DFT results

Compound, Symmetry, System, Theory, Remark, Result, experiment
Mg6TeSeO12, R-3, -, r²SCAN+rVV10, -, enthalpy of mixing ΔH_mix from the R-3 end members Mg3TeO6 and Mg3SeO6 9.807 meV/atom, -
TiMoN, I41md, "(110) surface, 5.9 Å film", DFT (PBEsol), -, mean nearest-neighbor separation 1.961 Å; film thickness (nucleus to nucleus) 4.472 Å; smallest interatomic separation 1.861 Å, -
B1 zinc oxide, -, "neutral vacant O site, 32-atom cell", PBE+D3(BJ), -, mean outward displacement of first-shell atoms from the defect site -0.075 Å; maximum displacement of a host atom from its unrelaxed position 0.075 Å, -
FePt2Ni3, "P4/mmm, no. 123", -, DFT (PBEsol), doubtful, isotropic Poisson ratio (VRH) 0.323, -
o-phosphorus pentoxide, -, "neutral vacant O site (site 3 of 3), 42-atom cell, P-rich", DFT (PBEsol), -, defect formation enthalpy ΔHf 1.56 eV, -
ordered Sn0.5Ge0.5O2, "P21/c, no. 14", -, DFT (PBEsol), -, theoretical lowest direct bandgap 1.002 eV, -
ordered MoS1.5Se0.5, "P3m1, no. 156", "F substituting for S (site 2 of 3), 1 in 12", DFT (PBEsol), doubtful: it includes the strain energy of another functional's geometry, energy of substitution -0.16 eV, -
face-centered cubic palladium(111) slab, -, 4.5 Å film, PW91, -, workfunction 5.29 eV, "work function 5.67 eV ((111) face, from a review of measurements)"
AgCrSe2 (silver chromium diselenide), "R3m, no. 160", "neutral Ag on the Cr site, under +1% of biaxial strain in the (0001) plane, 28-atom cell, from the pure elements", DFT (PBE), -, defect formation enthalpy ΔHf 1.77 eV, -
AlB3N2P2, "P21/m, no. 11", -, optB88-vdW, -, theoretical band gap Eg 1.33 eV, -
Ti2PtNiSi2, "Pmn21, no. 31", "neutral vacant Pt site, 24-atom cell", DFT (r2SCAN), -, average DOS within approximately ±0.4 eV of the Fermi level 0.529 states/eV per atom, -
γ-molybdenum monocarbide(11-20) slab, -, 5.8 Å film, DFT (PBE), doubtful: it includes the strain energy of another functional's geometry, surface energy γ 3.52 J/m², -
TiSn2SiO8, P3m1, -, DFT (r2SCAN), -, hole effective mass (harmonic mean over directions) 3.095 mₑ, -
Sb2Se2Te, "R-3m, no. 166", "free-standing 2D crystal, 2 layers", r²SCAN+D4, -, VBM depth below vacuum 5.41 eV, -
Na2PtC2, "P-3m1, no. 164", "neutral Na interstitial, 30-atom cell", DFT (PBEsol), -, theoretical maximum gap around the Fermi energy 0.242 eV; theoretical ε(lowest unoccupied) − ε(highest occupied) 0.000 eV, -
Mg2Zn5O7, "R3m, no. 160", "Al substituting for Mg (site 2 of 2), 1 in 6", DFT (r2SCAN), -, lattice parameter a 3.228 Å; c-axis lattice parameter 55.03 Å; average of the 4 shortest interatomic distances from the doping site 1.804 Å; lattice volume change on a per-atom basis 0.120 %, -
MoTe2 (molybdenum ditelluride), -, free-standing 2D crystal, DFT (PBE), -, workfunction 4.47 eV, -
TiNbGe4, Amm2, "(010) surface, 5.6 Å film", DFT (r2SCAN), -, workfunction 4.56 eV, -
AlNbO4 (aluminum niobate), "Pnc2, no. 30", "(010) surface plane, 4.6 Å film", DFT (PBEsol), -, EA 4.84 eV, -
ordered AlAs0.5Sb0.5, "P3m1, no. 156", "Zn substituting for Al (site 1 of 6), 16.7% Zn", DFT (r2SCAN), -, theoretical maximum gap around the Fermi energy 0.534 eV; theoretical ε(lowest unoccupied) − ε(highest occupied) 0.000 eV, -
PtHg2GaPb2, R-3m, "Ge substituting for Ga, 1 in 4", MACE-MPA-0 (machine-learned potential), -, energy of substitution 0.46 eV, -
Si3Ge2Sn, "P3m1, no. 156", -, DFT-LDA, doubtful: it includes the strain energy of another functional's geometry, formation enthalpy 0.12 eV/atom, -
YBiCl6, "P4/mmm, no. 123", -, DFT (PBEsol), -, enthalpy of mixing ΔH_mix from the Pm-3m end members BiCl3 and YCl3 13.7 meV/atom, -
ordered Hg0.4Zn0.6S(11-20) slab, "R3m, no. 160", 3.9 Å film, PET-OMat-S (machine-learned potential), -, surface energy γ 0.17 J/m², -